Simulation summary

| formula | space group | system | functional | remark | mean atomic volume [Å3/atom] | expt. |
|---|---|---|---|---|---|---|
| GaAl3P2N6 | P3m1 | - | PET-MAD-S 1.6 (machine-learned potential) | - | 10.8 | - |
| Zr$_{4}$Hf$_{2}$CB$_{5}$ | P3m1 | - | PET-OMat-S (machine-learned potential) | - | 14.2 | - |
| Pb2CuTeO6 | Fm-3m | - | PBEsol | - | 12.5 | - |
| cubic Cu2Se | Fm-3m | - | PET-OMAD-S (machine-learned potential) | - | 15.6 | Cu2Se (F-43m): volume 16.60 Å³/atom (diffraction) |
| ordered Co$_{2}$Hf$_{0.5}$Zr$_{0.5}$Si$_{2}$ | P4/mmm | uniaxially strained by +1.2% along [110] | r2SCAN | - | 13.2 | - |
| ordered Ga$_{0.125}$Al$_{0.875}$N | P3m1 | - | PBEsol | - | 10.6 | - |
| Ag$_{3}$Sb | Pmm2 | uniaxially strained by +0.8% along [100] | PBEsol | - | 18.9 | unstrained Ag3Sb (Pmm2): volume 18.69 Å³/atom (diffraction) |
| In$_{2}$ZnAg$_{2}$S$_{5}$ | P3m1 | - | PBE+D3(BJ) | - | 24.3 | - |
| Pd$_{2}$Pt$_{4}$GeSi$_{2}$ | Immm | uniaxially strained by +1.5% along [010] | PBE | - | 16.3 | - |
| Sn$_{2}$PbBaO$_{6}$ | Amm2 | - | r2SCAN | - | 14.0 | - |
| CuAu-I ordered In$_{0.5}$Ga$_{0.5}$As | - | - | SevenNet-0 (machine-learned potential) | - | 26.7 | - |
| NbTi$_{4}$N$_{5}$ | R-3m | uniaxially strained by +1.5% along [0001] | LDA | - | 9.4 | - |
| B2 GaNi | - | biaxially strained by -1% in the (110) plane | vdW-DF2 | - | 13.7 | unstrained GaNi (Pm-3m): volume 12.02 Å³/atom (diffraction) |
| CsCl-type FeTi | - | - | PBE | - | 12.9 | volume 13.18 Å³/atom (diffraction) |
| TiCo$_{6}$SiGe$_{5}$ | P6mm | uniaxially strained by +1.5% along [0001] | PBEsol | - | 12.4 | - |
| GeBi2Se2Te2 | Imm2 | - | PBE | - | 32.2 | - |
| α-KHF2 | I4/mcm | -1.5% uniaxial strain along [110] | MACE-MPA-0+D3(BJ) (machine-learned potential) | - | 13.7 | unstrained KHF2 (I4/mcm): volume 13.68 Å³/atom (diffraction) |
| AlGaInAs$_{3}$ | P3m1 | - | PBE | - | 25.6 | - |
| Hf$_{2}$Rb$_{2}$O$_{5}$ | P4/mmm | - | PBEsol | - | 16.1 | - |
| SSeTeZn$_3$ | P3m1 | ε$_{biax}$ = +0.75% in the (0001) plane | PET-OMat-S (machine-learned potential) | - | 24.6 | - |
| Al$_{8}$Cu$_{4}$Lu | I4/mmm | - | r2SCAN | - | 14.8 | - |
| Nb2Ti6Si7Ge | Pmmm | at 6 GPa | r2SCAN | - | 14.4 | - |
| Ga$_{3}$Al$_{4}$As$_{7}$ | R3m | ordered R3m structure with 29% unlike-atom pairs | PBE | - | 23.6 | - |
| NbHf$_{2}$LuO$_{8}$ | Cmm2 | - | MACE-MPA-0 (machine-learned potential) | - | 12.9 | - |
| cubic ScN | - | pressurized to 10 GPa | PET-OMAD-S (machine-learned potential) | - | 10.6 | ScN (Fm-3m) at ambient pressure: volume 11.46 Å³/atom (diffraction) |
| ZrTiH2 | Pmmm | - | PBEsol | - | 11.2 | - |
| Co3Pt2Ni3 | P-4m2 | -0.8% biaxial strain in the (001) plane | rSCAN | doubtful | 11.9 | - |
| ordered Hf$_{0.8}$Zr$_{0.2}$N | I4/m | biaxially strained by -0.8% in the (001) plane | r2SCAN | - | 11.5 | - |
| ordered HgSe$_{0.5}$Te$_{0.5}$ | P3m1 | - | PBEsol | - | 31.8 | - |
| Al$_{6}$Cr$_{6}$Ho | Immm | - | PBE | - | 14.8 | - |
| TiSi$_{2}$O$_{6}$ | C222 | pressurized to 6 GPa | rev-vdW-DF2 | - | 14.9 | - |
| AlScO$_{3}$ | R3c | pressurized to 2 GPa | AM05 | - | 9.7 | AlScO3 (Pnma) at ambient pressure: volume 9.30 Å³/atom (293 K, diffraction) |